Simulation summary

At the r²SCAN level, trigonal PtBi2 (P31m, No. 157) (-1% isotropic strain within the (0001) plane) shows a D(E) averaged from about 0.2 eV below to about 0.2 eV above E_F of 0.354 states/eV per atom.

At the PBE level, beta-SrBr2 (Fm-3m, No. 225) shows an ε_s of 9.3.

According to HSE06@PBE, Lu2GaAlO6 (R3, No. 146) has a calculated E_g^dir of 6.444 eV.

At the LDA level, KI (Fm-3m, No. 225) (under 3 GPa) shows a volume per atom of 34.9 Å³/atom. When KI (Fm-3m) at ambient pressure is measured, the volume is 43.78 Å³/atom (diffraction).

According to PBEsol, AlGa2N3 (P3m1, No. 156) has an elastic stiffness coefficient c33 of 406.9 GPa, an elastic stiffness coefficient c44 of 94.59 GPa, a Voigt-Reuss-Hill Poisson ratio ν_VRH of 0.260, a Vickers hardness H_V from an empirical formula of 16.64 GPa, a v_L (polycrystal) of 8.075 km s⁻¹ and an aggregate shear-wave velocity V_S of 4.599 km s⁻¹.

At the revTPSS level, delta-AuSn (P6_3/mmc, No. 194) (under 4 GPa) shows a D(E) averaged from about 0.2 eV below to about 0.2 eV above E_F of 0.316 states/eV per atom and an avg. Fermi velocity v_F of 11.27 10⁵ m/s.

At the r²SCAN level, WSe3 (Pm-3m, No. 221) (remark: doubtful: it includes the strain energy of another functional's geometry) shows an energy relative to the P4/ncc phase of 359.4 meV/atom.

According to PBE, Pb2SSe (R-3m, No. 166) (shear strain of +3% between the [1-100] and [0001] directions) has a calculated E_g^dir of 0.440 eV. In experiments on unstrained PbS0.5Se0.5 (alloy, Fm-3m), the band gap is 0.33 eV (300 K).

According to PBE, Mg2Zn3S5 (R3m, No. 160) has a unit-cell parameter a of 3.919 angstrom, a lattice parameter c of 48.15 angstrom, a D_calc of 3.152 g/cc and a ⟨d_NN⟩ of 2.378 angstrom.

According to PBEsol, Pb2TiSnO6 (P4/mmm) has a bulk modulus K of 176 GPa.

According to r²SCAN, Sc2TaNbO8 (P2, No. 3) (-2.25% strain along [001], no Poisson relaxation) has an axial stress under uniaxial loading (tensile positive) of -7.285 GPa.

According to MACE-MPA-0 (machine-learned potential), GaAlP2 (Pmc2_1, No. 26) has a volume per atom of 20.9 Å³/atom.